Calculated properties

formula; space group; system; experimental value; method; computed largest Eg near the Fermi energy [eV]; computed occupied-unoccupied gap [eV]
CdCu2GeSSe3; No. 1; Hg on the Cd site (Hg_Cd), 1 in 5; -; GW (G₀W₀@r²SCAN); 0.333; 0.333
Li2CdGeO4; Pmn21; Ga substituting for Ge, 1 in 4; -; revTPSS; 2.140; 0.148
Ga3In5N8; No. 6; -; -; MS0; 0.330; 0.330
HfLi2TeO6; No. 146; -; band gap 3.98 eV (powder); EV93; 3.742; 3.742